compound  symmetry  theory  result  lab value
kesterite AgCuZnSnSe4  -  HSE06  calculated lowest direct bandgap 0.79 eV  AgCuZnSnSe4 (alloy, I-4): band gap 1.12 eV (film)
KScMo2O8  P-3m1  HSE06  calculated lowest direct bandgap 5.19 eV  -
Al2C4As2N2H16S7  C2/c  HSE06  calculated lowest direct bandgap 3.80 eV  -
MgTiF6  R-3  HSE06  calculated lowest direct bandgap 7.19 eV  -
CoSb3 skutterudite  -  HSE06  calculated lowest direct bandgap 0.83 eV  band gap 0.23 eV (skutterudite)
Gd4Ga2O9  P2_1/c  HSE06  calculated lowest direct bandgap 5.23 eV; bandgap calculated with spin–orbit coupling (SOC) 5.21 eV  -
ZnBe3Te4  P-43m  HSE06  calculated lowest direct bandgap 2.70 eV  -
wurtzite MgTe  P6_3mc  HSE06  calculated lowest direct bandgap 3.32 eV; bandgap calculated with spin–orbit coupling (SOC) 3.03 eV  band gap 3.49 eV (β, wurtzite, direct)